When anatase HfO2 (space group I41/amd) (+1% biaxial strain in the (001) plane) is calculated with GGA-PBEsol, the cell volume per atom is 13.9 A^3/atom. In experiments on unstrained HfO2 (P21/c), the volume is 11.53 Å³/atom (diffraction).
We ran GGA-PBEsol on CsCu2Cl3 (space group Cmcm, No. 63) and found that its cell volume per atom is 25.5 A^3/atom. In experiments on it, the volume is 26.32 Å³/atom (diffraction).
When LaTi2S4I (space group P4/mmm, No. 123) (at the lattice parameters of YTi2S4I) is calculated with PBEsol+SOC, the DOS near EF (about ±0.2 eV) is 0.485 states/eV per atom.
We ran PBE0@PBE on a 2D sheet of ordered Hf0.5Zr0.5NI and found that its computed electronic band gap is 2.56 eV.
When ordered Na0.5Li0.5BO2 (space group C2, No. 5) is calculated with GGA-PBE, the hole eff. mass (directional harmonic avg.) is 3.106 m_e and the configurational energy relative to the ordered I-4 structure containing 100% unlike pairs is -2.150 meV per atom.
We ran PBEsol+D3(BJ) on Ga2Al4PAs5 (space group P3m1, No. 156) and found that its E_f is -0.34 eV/atom.
When YFe2Al10 (space group Cmcm, No. 63) is calculated with GGA-PBE, the cell volume per atom is 15.6 A^3/atom.
We ran LDA+U on ordered MnZr0.5Ti0.5O3 (space group R3, No. 146) (+2.4% equibiaxial strain in (0001)) (remark: not the ground state) and found that its magnetization M is 1.00 μB per atom.
When ordered Ge0.125Si0.875 (space group R3m, No. 160) (+0.8% equibiaxial strain in (0001)) is calculated with GGA-PBEsol, the average electron effective mass is 0.27 m_e.
We ran GGA-PBE on Ca2RuNbO6 (space group P4/mmm) and found that its DOS near EF (about ±0.2 eV) is 0.243 states/eV per atom and its largest single-site spin moment (m_max) is 0.866 Bohr magnetons.
When MnZn (space group Pm-3m, No. 221) is calculated with GGA-PBEsol (remark: doubtful), the electron spin polarization in an energy window around EF is -50.84 %.
We ran r²SCAN on Tl3GeF7 (space group P4/mbm) (+1.6% biaxial strain in the (001) plane, other dimensions held) and found that its mean nearest-neighbour (NN) spacing is 2.188 Å, its shortest Ge–neighbor distance in the first coordination shell is 1.812 Å and its distance from germanium to the furthest atom in its first coordination sphere is 1.813 Å.
We ran PET-OMat-S (machine-learned potential) on Ge3SiC (space group R3m, No. 160) and found that its E_f is 0.46 eV/atom.
When InAl2Sb3 (space group Imm2) is calculated with LDA, the computed electronic band gap is 0.41 eV.
We ran PET-OMAD-S+D3(BJ) (machine-learned potential) on Ga5AlP3As3 (space group Pm, No. 6) (+2.4% equibiaxial strain in (010)) and found that its elastic strain energy is 11.46 meV per atom and its ⟨σ∥⟩ (tension positive) is 3.622 GPa.
We ran PET-OMat-S (machine-learned potential) on Zr4Al2CN (space group P-3m1, No. 164) (uniaxial strain ε = -1.5% along [11-20]) and found that its cell volume per atom is 16.8 A^3/atom.
When RbKNb2O6 (space group P4/mmm) is calculated with SevenNet-l3i5 (machine-learned potential) (remark: without LO-TO splitting), the ω_max(Γ) is 774 cm⁻¹.
We ran LDA on ordered W0.5Mo0.5S1.5Se0.5 (space group P3m1, No. 156) (remark: doubtful: it includes the strain energy of another functional's geometry) and found that its E_f is -1.03 eV/atom.
When a 2D sheet of GeSb2Se2Te2 (at the lattice parameters of SnSb2Se2Te2) is calculated with LDA, the mean nearest-neighbour (NN) spacing is 2.868 Å, the vertical distance between the top and bottom atoms is 10.08 Å and the mean bond length between the Ge site and its 6 nearest neighbours is 2.921 Å.
We ran PBE0 on Mg3Pb5S7Se (space group R3m, No. 160) ((0001)-plane biaxial strain: +1.6%, cell clamped out of plane) and found that its computed direct gap Eg,dir is 1.812 eV.
When ordered W0.5Mo0.5Se0.25Te1.75 (space group Pm, No. 6) (-2% equibiaxial strain in (001)) is calculated with PBE+D3(BJ), the unit-cell parameter a is 6.157 Å, the unit cell dimension b is 3.383 Å, the lattice constant c is 13.79 Å, the calculated density is 8.887 g/cm³, the mean nearest-neighbour (NN) spacing is 2.685 Å and the shortest W–neighbor distance in the first coordination shell is 2.535 Å.
When Ga2AlP3 (space group C222, No. 21) (+3% equibiaxial strain in (010)) is calculated with GGA-PBE, the hole eff. mass (directional harmonic avg.) is 0.232 m_e, the elastic strain energy is 14.10 meV per atom and the ⟨σ∥⟩ (tension positive) is 3.568 GPa.
When Cd2PCl (space group R-3m, No. 166) is calculated with PET-OMAD-S (machine-learned potential), the E_f is -0.33 eV/atom.
We ran GGA-PBE on Zr2MnNi3 (space group P63/mmc, No. 194) and found that its cell volume per atom is 14.4 A^3/atom.
When Sr3HfSnO7 (space group I4mm) (+0.75% biaxial strain in the (001) plane) is calculated with MACE-MPA-0 (machine-learned potential), the cell volume per atom is 15.0 A^3/atom.
We ran PET-OMat-S (machine-learned potential) on Ru2NiSi6 (space group I4/mmm, No. 139) and found that its E_f is -0.33 eV/atom.
We ran r²SCAN+rVV10 on B2NSb (space group P-6m2, No. 187) and found that its cell volume per atom is 15.6 A^3/atom.
When RuCo2NiSi8 (space group Cm, No. 8) (uniaxial strain ε = +2% along [001]) is calculated with GGA-PBEsol, the unit-cell parameter a is 12.68 Å, the unit cell dimension b is 3.751 Å, the lattice constant c is 6.794 Å, the calculated density is 5.224 g/cm³, the mean nearest-neighbour (NN) spacing is 2.318 Å and the shortest Ru–neighbor distance in the first coordination shell is 2.406 Å.
We ran GGA-PBE on Li2TaSbO6 (space group R3, No. 146) (remark: without LO-TO splitting) and found that its ω_max(Γ) is 814 cm⁻¹.
When Zr2WSiO8 (space group R3m, No. 160) is calculated with r²SCAN+rVV10 (remark: doubtful: a missing or small moment may come from starting with too little spin, or none), the computed electronic band gap is 0.00 eV.
We ran GGA-PBEsol on HfCoSi (space group F-43m, No. 216) (remark: doubtful: it includes the strain energy of another functional's geometry) and found that its E_f is -0.60 eV/atom.
We ran r²SCAN on Na2CuMnF7 (space group Imma, No. 74) and found that its largest single-site spin moment (m_max) is 3.770 Bohr magnetons.